DFT results

Compound; Symmetry; Case; Functional; Volume [Å³ per atom]; experiment
In2AlP3; Imm2; -; GGA-PBEsol; 23.6; -
Sn2STe; R-3m; -; MACE-MPA-0 (machine-learned potential); 28.8; -
low-temperature monoclinic barium bismuthate; P2_1/c; -; MACE-MPA-0 (machine-learned potential); 17.2; volume = 16.36 Å³/atom (diffraction)
lanthanum scandate (LaScO3); R-3c; 2 GPa; LDA; 12.6; LaScO3 (Pnma) at ambient pressure: volume = 13.31 Å³/atom (diffraction)
SrCa3F8; Pm-3m; +1% [111] uniaxial strain; GGA-PBEsol; 14.0; -
Ta3NbO10; Pm; -0.5% uniaxial strain along [010]; GGA-PBE; 14.1; -
zinc silicon nitride (ZnSiN2); R3m; 5 GPa; CHGNet 0.3.0+D3(BJ) (machine-learned potential); 10.3; -
TiCoNiSi2; I-4m2; -; GGA-PBE; 12.9; -
Be3Zn3S4Se2; Cm; +0.5% uniaxial strain along [001]; PET-OMAD-S (machine-learned potential); 17.6; -
Cu2InGaO4; P-3m1; biaxial ε_∥ = -2%, (10-10) plane; GGA-PBE; 12.6; -
MgSn5O6; P3m1; -; GGA-PBE; 20.6; -
yttrium orthoaluminate (YAlO3); R-3c; biaxial ε_∥ = +3%, (0001) plane; PET-OMat-S (machine-learned potential); 10.8; unstrained YAlO3 (P63/mmc): volume = 12.34 Å³/atom (diffraction)
wurtzite indium nitride; P6_3mc; biaxial ε_∥ = +1%, (0001) plane; PBE+D3; 16.2; unstrained InN (P63mc): volume = 15.39 Å³/atom (diffraction)
SnSi3; P-4m2; -; SevenNet-l3i5 (machine-learned potential); 24.0; -
AsTaSe4; Cmmm; -; GGA-PBE; 25.4; -
Os4AlGaO8; F-43m; -; GGA-PBEsol; 11.0; -
Li2TiWO6; R3; -; PET-OMat-S (machine-learned potential); 10.4; -
MnFeCoNi; P2/m; -; MACE-MPA-0 (machine-learned potential); 11.2; -
scandium (Sc); P6/mmm; -; MACE-MPA-0 (machine-learned potential); 24.2; Sc (P63/mmc): volume = 24.81 Å³/atom (diffraction)
Mn2NiGaAl4; Pmmm; -; PET-OMat-S (machine-learned potential); 13.7; -
YFeSi; P4/nmm; -; PET-OMat-S (machine-learned potential); 17.7; -
Pb2GaSbO6; P4/mmm; -; PET-MAD-S 1.6 (machine-learned potential); 12.6; -
B2 MgAg; Pm-3m; -; LDA; 17.0; volume = 18.16 Å³/atom (diffraction)
tantalum nitride (TaN); P6_3mc; -; GGA-PBE; 13.1; TaN (P6/mmm): volume = 11.31 Å³/atom (diffraction)